DFT results

cubic NbC | revPBE | E_f -0.51 eV/atom [experiment: formation enthalpy = -138.1 kJ/mol, or -0.7157 eV/atom (cubic, 298 K)]
BaPdI₄O₁₂ in P1 | r²SCAN+D4 | calculated E_g^dir 2.43 eV [experiment: band gap = 1.97 eV (UV-vis diffuse reflectance)]
V₂FeO₄ in Fd3̄m | rev-vdW-DF2 | total magnetic moment per atom 0.00 Bohr magnetons per atom [experiment: saturation moment per atom = 0.279 μB (spinel)]
body-centered cubic Rb | revTPSS | a 5.705 angstrom [experiment: a = 5.585 Å]
B2 ScRu in Pm-3m | vdW-DF2 | a 3.275 angstrom [experiment: a = 3.203 Å (experimental lattice constant quoted from earlier work)]
NaCrSi2O6 in C2/c | HSEsol | E_f -2.75 eV/atom
CdBiO₂Cl in P2₁/m | optB88-vdW | mean atomic volume 19.3 Å³ per atom [experiment: volume = 18.65 Å³/atom (293 K, diffraction)]
chalcopyrite CuGaSe2 in I-42d | HSEsol | B_0 73 GPa [experiment: bulk modulus = 71 GPa (chalcopyrite)]
scheelite-type PbWO4 in I41/a | HSE06+D3 (remark: D3 may have made this false) | a 5.444 angstrom | lattice parameter c 11.921 angstrom [experiment: a = 5.456, c = 12.02 Å (tetragonal)]
full-Heusler TiRu₂Ge | BLYP | a 6.170 angstrom [experiment: a = 6.034 Å (polycrystal, 300 K, powder X-ray diffraction)]
alpha-BiB3O6 in C2 | PET-MAD, Reuss's bound at 300 K, on a structure that the potential relaxed and DFT didn't | B_0 35 GPa [experiment: bulk modulus = 38 GPa (high-pressure powder XRD)]
FeNaO₂ in Pna2₁ | LAK | E_f -1.94 eV/atom [experiment: formation enthalpy = -698.3 kJ/mol (orthorhombic, 298 K)]
corundum-type Ta₂Mg₄O₉ | optB88-vdW | calculated E_g^dir 4.26 eV
titanite-type CaSi₂O₅ | B3LYP | calculated bandgap energy 7.12 eV
CdCl2 in R-3m, on the r2SCAN+rVV10 structure | AFQMC | binding energy per atom relative to free atoms 2.61 eV/atom [experiment: cohesive energy = 2.57 eV per atom (heats of formation)]
zinc-blende GaP in F-43m, on the r2SCAN structure | r²SCAN with independent particles and r²SCAN's gap, at long wavelengths | n 3.09 | birefringence Δn 0.000 [experiment: refractive index = 3.452 (zincblende, about 540-590 nm where possible)]